Crystal, Space group, Case, Method, Remark, Result, experimental value
HfCuGe2, "P4/nmm, #129", "Ti atom occupying a Hf lattice site, sublattice concentration 1/8", HSE06, -, DOS within ~0.4 eV of EF 0.316 states/eV per atom, -
Cu6Zn5Al(010) surface, "Cmmm, #65", 18.9 Å thin film, r2SCAN+rVV10, -, vacuum work function 4.93 eV, -
NbWS3Se, -, "neutral S-on-Se antisite in a sheet, 36-atom supercell", HISS, doubtful, vacuum work function 6.24 eV, -
MgCd2STe2(010) surface, "Imm2, #44", 19.9 Å thin film, PBEsol, -, VBM depth below vacuum 5.51 eV, -
L21 TiCu2Al, -, "Ga atom occupying a Ti lattice site, sublattice concentration 1/8", PBEsol, -, energy of substitution 1.12 eV, -
Sn4PtS8Se2, "Cm, #8", "2D slab, 2 monolayers", rVV10, doubtful: the reference from which the result counts may be unsound, VBM depth below vacuum 6.28 eV, -
Hf4SbAs2P, "P-6m2, #187", -, r2SCAN+rVV10, doubtful: it includes the strain energy of another functional's geometry, E_form -1.08 eV atom⁻¹, -
MgYNi2Ga2(10-10) surface, "P-3m1, #164", 10.8 Å thin film, vdW-DF2, -, vacuum work function 4.70 eV, -
GaAl2N3, P31m, "(10-10) surface, 4.7 Å film", PBEsol, -, calculated energy gap 1.74 eV, "GaAl2N3 (alloy, P63mc): band gap = 4.87 eV (film, optical transmittance and reflectance)"
HCrO2, "Cc, #9", "neutral O vacancy defect (site 1 of 2), 32-atom supercell", DSH, -, calculated widest band gap in the vicinity of the Fermi level 4.842 eV; calculated energy gap between occupied and unoccupied states 4.842 eV; net spin magnetic moment per cell 0.000 μB; largest local magnetic moment (spin contribution) 2.642 μB, "HCrO2 (phase not stated): optical gap = 3.0 eV (n-type inner layer of passive film on Cr, pH 8.5 buffer, photocurrent spectroscopy)"
Sc5Si3, "P63/mcm, #193", "Rh atom occupying a Sc lattice site (8-fold site), sublattice concentration 1/20", AM05+U, -, DOS within ~0.4 eV of EF 0.705 states/eV per atom, -
CrTiSiN(11-20) surface, "R3m, #160", 4.3 Å thin film, PBEsol, -, DOS within ~0.2 eV of EF 0.824 states/eV per atom; spin polarization near EF -16.79 %; largest local magnetic moment (spin contribution) 0.414 μB, -
CuMn5S8, "F-43m, #216", "neutral Cu self-interstitial, 28-atom host supercell, chemical potentials taken from the elemental phases", HSE06, doubtful: it includes the strain energy of another functional's geometry, formation energy E_f 1.18 eV, -
AgCdInSe3(010) surface, "Cm, #8", 6.4 Å thin film, PBEsol, -, VBM depth below vacuum 5.43 eV, -
Co4Pt5Ni, P4/mmm, "(110) surface, 7.5 Å film", MACE-MPA-0 (machine-learned potential), -, E_surf 2.05 J/m², -
Ba3SrPt3, R-3, "(11-20) surface, 9.3 Å film", LDA, -, DOS within ~0.2 eV of EF 0.547 states/eV per atom, -
Sn3Ge5, Fmm2, "Si substituting for Ge (site 2 of 3), 1 in 20", PBEsol, -, DOS within ~0.4 eV of EF 0.098 states/eV per atom, -
In2Ga5As5Sb2, Cm, "neutral Ga interstitial, 42-atom cell, from the pure elements", r2SCAN+rVV10, doubtful: it includes the strain energy of another functional's geometry, formation energy E_f 2.20 eV, -
monoclinic double perovskite Sr2InNbO6(010) surface, -, 5.8 Å thin film, HSE06, -, VBM depth below vacuum 5.87 eV, -
HfNbTi2O8, "Pmm2, #25", -, r2SCAN, -, a-axis lattice constant 3.896 Å; length of lattice vector b 3.903 Å; length of lattice vector c 9.840 Å, -
Au5SnAs2, Immm, -, HSE06, -, calculated energy gap 0.00 eV, -
CrSb3Se4S4, "C2/m, #12", -, rev-vdW-DF2, -, calculated energy gap 0.00 eV, -
Heusler MnCo2Si, Fm-3m, "Ge substituting for Mn, 1 in 8", r2SCAN, -, DOS within ~0.4 eV of EF 0.287 states/eV per atom; spin polarization near EF 80.92 %; net spin magnetic moment per cell 37 μB; largest local magnetic moment (spin contribution) 3.214 μB, -
CoGaSn, F-43m, -, LDA, -, DOS within ~0.4 eV of EF 0.710 states/eV per atom, -
BaCdO2, Pnma, "(001) surface, 17.9 Å film", r2SCAN, -, E_surf 0.93 J/m², -
BaGaGeH(11-20) surface, "P3m1, #156", 8.6 Å thin film, PBEsol, -, E_surf 0.78 J/m², -
Pt7Cu, "Fm-3m, #225", "Rh atom occupying a Pt lattice site (next to 12 Pt), sublattice concentration 1/28", r2SCAN, -, energy of substitution -0.08 eV, -
Li2AgAsS4(100) surface, "I-42m, #121", 5.5 Å thin film, GAM, doubtful: it includes the strain energy of another functional's geometry, E_surf 0.40 J/m², -
Ti2NbPt3(001) surface, "Imma, #74", 11.8 Å thin film, PBEsol, -, net spin moment 0.00 μB/atom, -
ceria (CeO2), "Fm-3m, #225", "(111) facet, 15.6 Å thin film", MACE-MPA-0 (machine-learned potential), -, E_surf 0.58 J/m², "CeO2 (Fm-3m): mean surface energy = 1.16 J/m² (surface enthalpy, anhydrous surface, averaged over facets, calorimetry on nanoparticles)"
L12 VPd3, -, "Ge atom occupying a Pd lattice site, sublattice concentration 1/24", r2SCAN, -, largest local magnetic moment (spin contribution) 1.920 μB, -
Ti6In2O, P-3m1, -, PBEsol, -, lowest zone-centre optic mode frequency (negative when imaginary) 71.54 cm⁻¹, -